Simulation summary

[r²SCAN] Y3Zn2 (space group P4/mbm): calculated energy gap = 0.00 eV
[r²SCAN] Rb2AlTe3O12 (space group R-3m): calculated energy gap = 0.00 eV
[HSE06] C20H14Te2 (space group C2/c): calculated energy gap = 3.27 eV
[HSE06] Y2(SO4)3 (space group Pbcn): calculated energy gap = 7.74 eV
[r2SCAN+rVV10] BaCdGeS4 (space group Fdd2): calculated energy gap = 3.04 eV; vs measured: band gap 2.58 eV (orthorhombic)
[HSE06] RbYbI3 (space group Pnma): calculated energy gap = 3.13 eV
[r2SCAN+U+rVV10] KCrBrCl2 (space group P4/mmm): calculated energy gap = 0.00 eV
[r²SCAN] Ba2SrGe2 (space group Immm): calculated energy gap = 0.00 eV
[HSE06] PdSeS (space group P3m1): calculated energy gap = 0.00 eV; vs measured: PdSeS (alloy, Pbca): band gap 0.65 eV
[HSE06] InCrS3 (space group P2_1/m): calculated energy gap = 1.64 eV
[r²SCAN] Na4Y3AsS8 (space group R-3m): calculated energy gap = 2.34 eV
[HSE06] Mg4SnBiN (space group Cmcm): calculated energy gap = 0.00 eV
[HSE06] PmTbS3 (space group Pnma) (remark: 4f levels left out): calculated energy gap = 1.51 eV
[HSE06] Au2InGaTe4 (space group I-4): calculated energy gap = 0.19 eV
[r2SCAN+rVV10] As2O2Cl6 (space group P21/c): calculated energy gap = 3.04 eV
[r²SCAN] Ti11Co4Al9 (space group Cmmm): calculated energy gap = 0.00 eV